Computed values

Experimentally, Ag2HgS2 (P21/c) has a volume of 20.34 Å³/atom (diffraction). Within r2SCAN+D4, Ag2HgS2 (silver mercury sulfide) in C2/m is found to have an average volume per atom of 23 Å3/atom.

NaMnH3 (sodium manganese hydride) in C2/m was studied in r2SCAN, where its average volume per atom equals 10 Å3/atom.

Experiment gives Sc3In (P63/mmc) an ordered moment of 0.051 μB (for Sc, magnetisation) and a saturation moment per atom of 0.045 μB (hexagonal). Within PBE, hexagonal Sc3In in P63/mmc is found to have a highest magnetic moment on any atom of 0.34 μ_B, a saturation magnetic polarisation Js of 0.18 T, a magnitude of the spin polarization at the Fermi level of 45 % and an energy gain of the FM state over the most stable alternative spin configuration of 5 meV per magnetic atom.

Within r2SCAN, cesium hydrosulfide (CsSH) in Pnma is found to have an average volume per atom of 26 Å3/atom.

Within HSE06, yttrium oxyhydroxide (YO(OH)) in Pmn2_1 is found to have a calculated lowest direct bandgap of 6.63 eV, a ρ of 4.38 g/cm³ and an E_hull (compound itself excluded from the hull) of 28 meV per atom.

Within r2SCAN, ReFeSi (rhenium iron silicide) in Cmcm is found to have a ρ of 12.65 g/cm³, an E_coh per atom of 5.79 eV atom⁻¹ and a density of states at the Fermi level of 0.56 per eV per atom.

Rb2ReI6 (rubidium rhenium iodide) in Fm-3m was studied in r2SCAN+rVV10, where its calculated bandgap equals 1.3 eV.

Within PBE, NaLuO2 in R-3m is found to have a ρ of 7.07 g/cm³, an E_hull (compound itself excluded from the hull) of -128 meV per atom and an E_coh per atom of 5.65 eV atom⁻¹.

sodium tetrafluoroborate (NaBF4) in P-43m was studied in HSE06, where its calculated bandgap equals 9.9 eV.

Within DD-r2SCANH, Be2CF2O3 in Pba2 is found to have a difference between the lowest direct and fundamental band gaps (E_dir − Eg) in DD-r2SCANH of 0.24 eV.

Within r2SCAN, ScCoH3 (scandium cobalt hydride) in Cmcm is found to have an average volume per atom of 8 Å3/atom.

Within r2SCAN, Sr2ScTaO6 (strontium scandium tantalum oxide) in I4/m is found to have a ρ of 6.30 g/cm³, an E_hull (compound itself excluded from the hull) of -73 meV per atom and an E_coh per atom of 6.76 eV atom⁻¹.

MnFeIrO6 (manganese iron iridium oxide) in P-31c was studied in r2SCAN (remark: the magnetic order is undecided), where its magnetization M equals 0.7 μB/atom.

the Zr-Nb-Ga compound Zr3Nb6Ga in P4/mmm was studied in PBE, where its incompressibility equals 131 GPa.

LiFe2F6 (lithium iron fluoride) in P1 was studied in r2SCAN+U (remark: the magnetic order is undecided), where its magnetization M equals 0.2 μB/atom.

K2ZnTe2 in Ibam was studied in r2SCAN+rVV10, where its average volume per atom equals 35 Å3/atom.

FeIK2O6 in P-3m1 was studied in r2SCAN+U, where its ρ equals 3.60 g/cm³ and its E_hull (compound itself excluded from the hull) equals 112 meV per atom.

Within r2SCAN, Ti3ZnGa2Al4 in Cmmm is found to have a ρ of 4.95 g/cm³, an E_coh per atom of 4.01 eV atom⁻¹ and a density of states at the Fermi level of 0.367 per eV per atom.

In experiments on CdGeAs2 (I-42d), the formation enthalpy is -64.8 kJ/mol. Within r2SCAN+rVV10, chalcopyrite cadmium germanium arsenide is found to have a heat of formation of -0.1 eV atom⁻¹.

AsHfTe in Immm was studied in r2SCAN, where its ρ equals 8.99 g/cm³, its E_hull (compound itself excluded from the hull) equals 19 meV per atom, its E_coh per atom equals 4.73 eV atom⁻¹ and its density of states at the Fermi level equals 0.12 per eV per atom.

AlCuN3P in C222_1 was studied in HSEsol, where its calculated bandgap equals 3.0 eV.

Ca2I2Se in P-3m1 was studied in r2SCAN+rVV10, where its magnetization M equals 0.0 μB/atom.

LaCuMgSe3 (lanthanum copper magnesium selenide) in Cmcm was studied in HSEsol, where its calculated bandgap equals 1.7 eV.

Within r2SCAN, lanthanum oxyselenide (La2O2Se) in P-3m1 is found to have a proportion of oxygen p states at the valence band edge of 8 %.

Within r2SCAN+U, NaW2O6 (sodium tungsten oxide) in P4/mmm is found to have a heat of formation of -2.2 eV atom⁻¹.

Within r2SCAN+rVV10, TiSnF8 (titanium tin fluoride) in C2 is found to have a ρ of 4.04 g/cm³, an E_hull (compound itself excluded from the hull) of 55 meV per atom and an E_coh per atom of 4.65 eV atom⁻¹.

Within the free ion's multiplets, Bi3Cl4EuO4 in Pmm2 is found to have a μ_eff (free f ion, 300 K) of 3.1 μ_B.

Within PBE force theorem, Monte Carlo, the Sc-Hf-Fe compound Sc2HfFe6 in Imma (transition: Curie) is found to have a Curie temperature from the magnetic force theorem of 966 K.

H6NPS2 in Cmme was studied in r2SCAN+D4, where its ρ equals 1.56 g/cm³ and its E_hull (compound itself excluded from the hull) equals -53 meV per atom.

Within r2SCAN+rVV10, Na4Be3Si3As2 in Pmm2 is found to have an average volume per atom of 19 Å3/atom.

Within r2SCAN+U, FeRuBr6 (iron ruthenium bromide) in P312 is found to have a ρ of 4.53 g/cm³.

Experiment gives Co3O4 (normal spinel, Fd-3m) an ordered moment of 3.02 μB (for Co). Within r2SCAN+U+rVV10, cobalt(II,III) oxide (Co3O4) in C2/m (remark: the magnetic order is undecided) is found to have a highest magnetic moment on any atom of 2.56 μ_B, a saturation magnetic polarisation Js of 0.00 T, a magnitude of the spin polarization at the Fermi level of 0.0 % and an energy gain of the FM state over the most stable alternative spin configuration of -42 meV per magnetic atom.